DFT results

PdGa5 [I4/mcm], neutral vacant Ga site (9-fold site), Pd-rich case, periodic cell with 24 atoms
functional: DFT-PBE
remark: doubtful: it includes the strain energy of another functional's geometry
defect formation energy: 0.14 eV

MgCdCaO3 [C2/m]
functional: DFT-PBEsol
direction-averaged optical dielectric constant: 3.953
n_avg (long-wavelength limit, mean over directions): 1.988

PbSb2Te4 [R-3m], sheet, 2-layer stack
functional: rev-vdW-DF2
EA: 4.58 eV

K2BiSbO6 [R3]
functional: DFT-PBE
formation enthalpy: -1.42 eV/atom

(010)-oriented TiGeSi surface [Fdd2], thickness t = 10.8 Å
functional: DFT-PBEsol
work function φ: 4.00 eV

(110)-oriented SrHg surface [Pm-3m], thickness t = 14.2 Å
functional: DFT-PBEsol
work function φ: 2.91 eV

3C-SiC [F-43m], (110) surface, 7.7 Å film, hydrogen-capped
functional: PBE+D3(BJ)
computed electronic band gap: 2.07 eV
experiment: bulk SiC (β (cubic, 3C), F-43m): band gap 2.3 eV

CrSiTeS2, sheet
functional: WC
remark: not the ground state
maximum local spin moment: 2.788 μ_B

(010)-oriented PtNiGe2 surface [P21/m], thickness t = 5.4 Å
functional: DFT (LDA)
surface energy σ: 1.80 J m⁻²

NbSSe [P3m1], neutral vacant S site (site 1 of 4), relative to the pure elements, supercell of 36 atoms
functional: PBE+D3(BJ)
defect formation energy: 3.02 eV

MoGeSi [I4mm]
functional: DFT (LDA)
average DOS within approximately ±0.4 eV of the Fermi level: 0.183 states/eV per atom

Au, (311) film, about 12 Å thick, with Al for the outermost Au
functional: DFT-PBEsol
computed electronic band gap: 0.00 eV

(10-10)-oriented LiAg surface [P63/mmc], thickness t = 12.7 Å
functional: PW91
work function φ: 3.15 eV

Au3Cd [Pm-3m]
functional: WC
average DOS within approximately ±0.2 eV of the Fermi level: 0.324 states/eV per atom

(001)-oriented rock-salt zirconium mononitride surface, thickness t = 15.9 Å
functional: DFT-r2SCAN
average DOS within approximately ±0.2 eV of the Fermi level: 0.326 states/eV per atom

(100)-oriented YCu2Ge2 surface [I4/mmm], thickness t = 8.0 Å
functional: DFT-r2SCAN
work function φ: 4.26 eV

4H-tin(IV) sulfide, sheet, 2-layer stack
functional: PET-OMAD-S+D3(BJ) (machine-learned potential)
cleavage energy: 0.52 J m⁻²

alpha-SnO [P4/nmm], sheet, 1 layer
functional: DFT (LDA)
computed electronic band gap: 2.99 eV
experiment: SnO (P4/nmm): optical gap 4.2 eV (nanostructure, 1 layer, electron energy-loss onset)

Hf4TiC5 [R-3m]
functional: SevenNet-l3i5 (machine-learned potential)
shear modulus (VRH average): 174.6 GPa
isotropic Young's modulus in the Voigt–Reuss–Hill (VRH) scheme: 422.4 GPa
stiffness matrix element C11: 475.3 GPa
stiffness matrix element C12: 126.3 GPa
stiffness matrix element C13: 135.2 GPa
stiffness matrix element C33: 437.4 GPa

CdCl2-type nickel dichloride [R-3m], sheet, layer number N = 1
functional: r2SCAN0
EA: 3.04 eV

TaNbN2 [Pmm2], C incorporated on the N sublattice (next to 2 Nb and 4 Ta), 25% C doping
functional: DFT-PBEsol
a: 2.854 Å
cell parameter along the b axis: 2.955 Å
lattice parameter c: 5.116 Å
average of the 6 shortest interatomic distances from the doping site: 2.223 Å
relative change in mean atomic volume: 1.248 %

LaSO [Cmce], (110) surface, 10.9 Å film
functional: PBE0@PBE
EA: 0.97 eV

CdTeMoO6 [P-421m]
functional: PBE0@PBE
computed minimum direct energy gap: 5.418 eV
experiment: band gap 3.59 eV (tetragonal)

TiO2 [P3221]
functional: SCAN
remark: doubtful: it includes the strain energy of another functional's geometry
formation enthalpy: -3.23 eV/atom
experiment: TiO2 (phase not stated): formation enthalpy -944.7 kJ/mol (298 K)